Compound; Space group; Case; Theory; Result; measured
GaV2C; P6_3/mmc, no. 194; -; hybrid DFT (HSE06); "stiffness matrix element C33 343.0 GPa; stiffness matrix element C44 160.8 GPa; Poisson's ratio from the Hill-averaged bulk and shear moduli 0.218; polycrystalline longitudinal sound velocity 7.692 km s⁻¹; polycrystalline transverse sound velocity 4.617 km s⁻¹; ΘD (elastic) 672.1 K"; -
tetragonal WBaO4; -; I41/a before relaxation; DFT (PBEsol); "stiffness matrix element C33 83.04 GPa; stiffness matrix element C44 26.75 GPa; Poisson's ratio from the Hill-averaged bulk and shear moduli 0.324; polycrystalline longitudinal sound velocity 3.860 km s⁻¹; polycrystalline transverse sound velocity 1.971 km s⁻¹; ΘD (elastic) 258.5 K"; -
CO2; P4_2/mnm, no. 136; P = 4 GPa; r²SCAN+rVV10; "stiffness matrix element C33 53.96 GPa; stiffness matrix element C44 22.02 GPa; Poisson's ratio from the Hill-averaged bulk and shear moduli 0.344"; CO2 (Pa-3) at ambient pressure: Poisson's ratio = 0.26 (80 K)
Cu3Ru2Y; P6/mmm, no. 191; -; DFT (PBEsol); "stiffness matrix element C33 313.9 GPa; stiffness matrix element C44 69.33 GPa; Poisson's ratio from the Hill-averaged bulk and shear moduli 0.328; polycrystalline longitudinal sound velocity 5.284 km s⁻¹; polycrystalline transverse sound velocity 2.676 km s⁻¹; ΘD (elastic) 362.6 K"; -